First-principles data

Mg5CrNi2O8 (P4/mmm, tetragonal) was studied in r2SCAN+rVV10, where its volume equals 9.3 Å³ per atom. Within PET-OMAD-S (machine-learned potential), Cu2SnP2 (I-42d) is found to have a volume of 17.9 Å³ per atom. Within PBEsol, MgZn2InGaO6 (Pm, monoclinic) (under biaxial strain of +1% in the (001) plane) is found to have a volume of 12.0 Å³ per atom. 4H-Ag (P63/mmc) was studied in r2SCAN, where its volume equals 17.3 Å³ per atom. In experiments on it, the volume is 18.04 Å³/atom (diffraction). Within r2SCAN+D4, SbSeBr (P63mc, hexagonal) is found to have a volume of 30.1 Å³ per atom. Fe2Sb3 (R-3c, rhombohedral) (under biaxial strain of -0.75% in the (0001) plane) was studied in HSE06 (remark: doubtful), where its volume equals 22.0 Å³ per atom. Hf2TiS4Se2 (Cm) (+1% biaxial strain in the (001) plane) was studied in r2SCAN+D3(BJ), where its volume equals 22.5 Å³ per atom. Within PET-OMAD-S (machine-learned potential), Zn3AsCl3 (Pm, monoclinic) is found to have a volume of 25.1 Å³ per atom. GeP2 (Pa-3, cubic) was studied in r2SCAN, where its volume equals 17.6 Å³ per atom. Rb2K2AuBr2Cl (P2/m, monoclinic) (under biaxial strain of +1.2% in the (001) plane) was studied in PET-OMAD-S (machine-learned potential), where its volume equals 37.2 Å³ per atom. Within r2SCAN, OsBi6O12 (R-3, rhombohedral) is found to have a volume of 15.1 Å³ per atom. TaTi2 (P63/mmc, hexagonal) was studied in MACE-MPA-0 (machine-learned potential) (remark: doubtful: it relaxed to a cell whose proportions differ from the given one's by over 8%), where its volume equals 17.2 Å³ per atom.